crystal & space group & case & functional & result & experiment \\
\hline
yttrium cobalt phosphide (YCo₆P₄) & No. 187 & (10-11) face & r²SCAN & surface energy 1.8 J/m2 & - \\
zircon-type scandium orthovanadate & No. 141 & - & HSE06 & calculated least direct gap 4.16 eV & optical gap 3.49 eV (77 K, lowest band of the luminescence excitation spectrum) \\